With PBEsol, we obtain for Al1 Nb1 Zn2 (space group P4/mmm) a B_0 of 139 GPa.

With PBEsol, we obtain for C3 N3 Ta2 V4 (space group P3m1) a B_0 of 328 GPa.

Calculations on MgSb2F12 (space group P-1) with rVV10 yield a B_0 of 23 GPa.

With PBEsol, we obtain for W (space group Pm-3n) a B_0 of 321 GPa. Experimentally, W (bcc, Im-3m) has a bulk modulus of 310 GPa (298 K).

With MACE-MPA-0 (machine-learned potential), we obtain for Cr2FeIr9 (space group P-3m1) a B_0 of 343 GPa.

Calculations on As2 Ni1 Pt1 (space group P-3m1) with PBEsol yield a B_0 of 156 GPa.

With PBEsol, we obtain for BaSr3Pd (space group Pm-3m) a B_0 of 20 GPa.

Calculations on ordered Sn0.5Si0.5Se2 (space group I-4) with PBEsol yield a B_0 of 17 GPa.

Calculations on Ca1 Ga1 O5 Ta1 (space group C2/c) with MACE-MPA-0 (machine-learned potential) (remark: doubtful: the cell is unstable against strain in DFT) yield a B_0 of 90 GPa.

Calculations on Be3ZnCd2S4Se2 (space group P1) with PET-OMAD-S (machine-learned potential) yield a B_0 of 73 GPa.

Calculations on Au1 Cl1 I2 Li4 (space group P2/m) with MACE-MPA-0+D3(BJ) (machine-learned potential) yield a B_0 of 27 GPa.

With HSE06, we obtain for Co4 Ru1 Si4 W1 (space group Cmmm) a B_0 of 241 GPa.

With SevenNet-0 (machine-learned potential), we obtain for In2 La1 Nd1 O2 (space group Imma) a B_0 of 57 GPa.

With r2SCAN, we obtain for aluminium phosphide (AlP) (space group Cmc21) a B_0 of 91 GPa. When AlP (F-43m) is measured, the bulk modulus is 95 GPa.

With r2SCAN, we obtain for Al2O3 (space group R-3) a B_0 of 213 GPa. In experiments on Al2O3 (corundum (α), R-3c), the bulk modulus is 254 GPa (300 K, ruby, 0.05 mol% Cr3+, to 9 GPa).

Calculations on Al1 Ga1 La1 Y1 (space group F-43m) with HSE06 yield a B_0 of 60 GPa.

With MACE-MPA-0 (machine-learned potential), we obtain for Rh3 Ru5 (space group Amm2) a B_0 of 340 GPa.

Calculations on Cl2 S1 Sr2 (space group P-3m1) with rVV10 (remark: doubtful: it relaxed to a cell whose proportions differ from the given one's by over 8%) yield a B_0 of 31 GPa.

With PBEsol, we obtain for gallium(III) arsenide (GaAs) a B_0 of 70 GPa. In experiments on it, the bulk modulus is 74.8 GPa.

With PET-OMat-S (machine-learned potential), we obtain for Mo1 Rh1 Ta1 W1 (space group P4mm) a B_0 of 240 GPa.

Calculations on Ba1 Pt2 Zn2 (space group I4/mmm) with PBEsol yield a B_0 of 94 GPa.

With PET-MAD-S 1.6+D3(BJ) (machine-learned potential), we obtain for MgNbOsGa (space group F-43m) a B_0 of 196 GPa.

Calculations on Cd1 Mg1 Te4 Zn2 (space group Amm2) with MACE-MPA-0 (machine-learned potential) yield a B_0 of 39 GPa.

With PET-MAD-S 1.6 (machine-learned potential), we obtain for Pd7 Te1 (space group Fm-3m) a B_0 of 158 GPa.